Crystal  Symmetry  System  Functional  Remark  Theoretical energy band gap [eV]  lab value
orthorhombic MgP$_2$  Pna2$_1$  -  hybrid DFT (HSE06)  -  2.05  -
rock salt strontium polonide  -  -  hybrid DFT (HSE06)  -  2.26  -
rhombohedral BaGe$_7$P$_{12}$  R$\bar{3}$  -  DFT (r2SCAN)  -  0.00  band gap = 1.6 eV (powder, diffuse reflectance)
sphalerite (zinc sulfide)  -  -  r²SCAN+rVV10  -  2.69  band gap = 3.68 eV (cubic, 298 K)
monoclinic CsTe$_4$  P2$_1$/c  -  r²SCANh  -  1.14  -
NaPd5Si2  I4/mmm  -  DFT (r2SCAN)  -  0.00  -
LaPrMn4Si4  P4/mmm  -  DFT (r2SCAN)  4f levels left out  0.00  -
tetragonal CsSr$_2$Nb$_3$O$_{10}$  P4/mmm  -  GW (G0W0 from r²SCAN)  -  3.36  -
orthorhombic Pd$_3$S  Cmcm  -  DFT (r2SCAN)  -  0.00  -
orthorhombic chlorine  Cmce  -  hybrid DFT (HSE06)  -  3.69  -
monoclinic ordered ZnGeAs$_{1.5}$P$_{0.5}$  C2  -  G0W0 with spin-orbit coupling  -  1.31  -
CdZnTe2  I-42d  -  hybrid DFT (HSE06)  -  1.81  -
monoclinic CsAsCl$_4$  P2$_1$  -  hybrid DFT (HSE06)  -  3.84  -
LaMn2GeN  Cmcm  -  DFT (r2SCAN)  -  0.08  -
tetragonal ordered CuIn$_{0.5}$Ga$_{0.5}$S$_2$  I$\bar{4}$2m  -  hybrid DFT (HSE06)  -  1.47  -
monoclinic Na$_5$SiP$_3$  P2$_1$/c  -  hybrid DFT (HSE06)  -  2.03  -
orthorhombic CuC$_4$H$_4$O$_4$·H$_2$O  Pmn2$_1$  -  r²SCAN+rVV10  -  1.61  -
orthorhombic RbNa$_2$AuO$_2$  Pnnm  -  hybrid DFT (HSE06)  -  3.47  -
gamma-VH2  Fm-3m  no spin  DFT (r2SCAN)  -  0.00  -
tetragonal AgGaGeTe$_4$  I$\bar{4}$  -  hybrid DFT (HSE06)  -  1.15  -
orthorhombic InGaS$_3$  Cmc2$_1$  -  HSE06+D3  -  2.86  InGaS3 (P61): band gap = 2.73 eV (imaging spectroscopic ellipsometry)
tetragonal Sr$_2$Ca$_2$As$_2$O  I4/mmm  -  hybrid DFT (HSE06)  -  1.75  -
CaCd2P2  P-3m1  -  hybrid DFT (HSE06)  -  1.65  band gap = 1.58 eV (powder, photoluminescence)
tetragonal β-bismuth oxide  -  -  hybrid DFT (HSE06)  -  2.68  band gap = 2.58 eV (β, tetragonal)